Computed values

When rhombohedral Ag$_{2}$TaSbO$_{6}$ [R$\bar{3}$] is calculated with PBE, the lowest q = 0 optical phonon frequency ν$_{opt}$ (minus sign if imaginary) is 71.41 1/cm. When rhombohedral GaAlSe$_{3}$ [R$\bar{3}$c] is calculated with MACE-MPA-0 (machine-learned potential), the lowest q = 0 optical phonon frequency ν$_{opt}$ (minus sign if imaginary) is -71.58 1/cm. When ZnZr2 [I4/mmm] is calculated with LDA, the lowest q = 0 optical phonon frequency ν$_{opt}$ (minus sign if imaginary) is 121.9 1/cm. We ran PBEsol on monoclinic SnSi$_{5}$Ge$_{6}$ [C2] (+2% biaxial strain in the (010) plane, other dimensions held) and found that its lowest q = 0 optical phonon frequency ν$_{opt}$ (minus sign if imaginary) is 74.91 1/cm. Experiment gives unstrained SrTiO3 (cubic perovskite, Pm-3m) an electronic permittivity of 5.1 (single crystal, ellipsometry). When tausonite (strontium titanate) (-2.4% biaxial strain in the (110) plane) is calculated with PBE, the lowest q = 0 optical phonon frequency ν$_{opt}$ (minus sign if imaginary) is -134.8 1/cm and the average high-frequency dielectric constant is 6.304. We ran PET-OMAD-S (machine-learned potential) on Ca6PAsCl6 [P4/mmm] and found that its lowest q = 0 optical phonon frequency ν$_{opt}$ (minus sign if imaginary) is 61.06 1/cm. We ran WC on γ-titanium monohydride [P4$_{2}$/mmc] (-1.2% biaxial strain in the (001) plane) and found that its lowest q = 0 optical phonon frequency ν$_{opt}$ (minus sign if imaginary) is 194.9 1/cm. We ran GFN1-xTB (tight binding) on trigonal ordered CGe$_{2.5}$Si$_{2.5}$ [P3m1] and found that its lowest q = 0 optical phonon frequency ν$_{opt}$ (minus sign if imaginary) is 34.19 1/cm. When tetragonal HfSiSe$_{4}$ [P$\bar{4}$m2] is calculated with SevenNet-0 (machine-learned potential), the lowest q = 0 optical phonon frequency ν$_{opt}$ (minus sign if imaginary) is 40.00 1/cm. When orthorhombic CuGaSn$_{2}$O$_{6}$ [Pmm2] is calculated with MACE-MPA-0 (machine-learned potential), the lowest q = 0 optical phonon frequency ν$_{opt}$ (minus sign if imaginary) is -154.7 1/cm. We ran PET-MAD-S 1.6 (machine-learned potential) on orthorhombic Ta$_{3}$Al$_{5}$ [Pmmm] and found that its lowest q = 0 optical phonon frequency ν$_{opt}$ (minus sign if imaginary) is 106.3 1/cm. When trigonal Ga$_{5}$AlPAs$_{5}$ [P3m1] is calculated with GFN1-xTB (tight binding), the lowest q = 0 optical phonon frequency ν$_{opt}$ (minus sign if imaginary) is 32.31 1/cm. When orthorhombic Zn$_{3}$Al$_{2}$Ge$_{3}$N$_{8}$ [Cmm2] is calculated with PET-OMAD-S (machine-learned potential), the lowest q = 0 optical phonon frequency ν$_{opt}$ (minus sign if imaginary) is 110.5 1/cm. We ran PBE on delafossite copper indium oxide [R$\bar{3}$m] (-3% uniaxial strain along [0001], other dimensions held) and found that its lowest q = 0 optical phonon frequency ν$_{opt}$ (minus sign if imaginary) is 121.7 1/cm. When wurtzite indium antimonide [P6$_{3}$mc] is calculated with PET-OMat-S+D3(BJ) (machine-learned potential), the lowest q = 0 optical phonon frequency ν$_{opt}$ (minus sign if imaginary) is 20.92 1/cm. When potarite (PdHg) [P4/mmm] (+3% biaxial strain in the (001) plane) is calculated with PET-OMat-S (machine-learned potential), the lowest q = 0 optical phonon frequency ν$_{opt}$ (minus sign if imaginary) is 118.1 1/cm. We ran MACE-MPA-0 (machine-learned potential) on Ni2AgGe [Fm-3m] and found that its lowest q = 0 optical phonon frequency ν$_{opt}$ (minus sign if imaginary) is 139.3 1/cm. We ran PBE on cubic TaAu$_{7}$ [Im$\bar{3}$m] and found that its lowest q = 0 optical phonon frequency ν$_{opt}$ (minus sign if imaginary) is -48.05 1/cm. When W2Mo2S7Se [Pm] is calculated with GFN1-xTB (tight binding), the lowest q = 0 optical phonon frequency ν$_{opt}$ (minus sign if imaginary) is 24.70 1/cm. We ran PBE+D3(BJ) on trigonal WMoS$_{2}$Se$_{2}$ [P3m1] (+2.4% biaxial strain in the (0001) plane, other dimensions held) and found that its lowest q = 0 optical phonon frequency ν$_{opt}$ (minus sign if imaginary) is 26.55 1/cm. When monoclinic YScInN$_{3}$ [C2/m] is calculated with PET-MAD-S 1.6 (machine-learned potential), the lowest q = 0 optical phonon frequency ν$_{opt}$ (minus sign if imaginary) is 106.1 1/cm. When SnPbGe2 [P-4m2] is calculated with MACE-MPA-0 (machine-learned potential), the lowest q = 0 optical phonon frequency ν$_{opt}$ (minus sign if imaginary) is 37.73 1/cm. We ran PBE on trigonal tellurium [P3$_{1}$21] (+1.2% uniaxial strain along [1-100]) and found that its lowest q = 0 optical phonon frequency ν$_{opt}$ (minus sign if imaginary) is 80.58 1/cm. When beta1-NiZn (-0.8% biaxial strain in the (001) plane) is calculated with PBE, the lowest q = 0 optical phonon frequency ν$_{opt}$ (minus sign if imaginary) is 205.4 1/cm.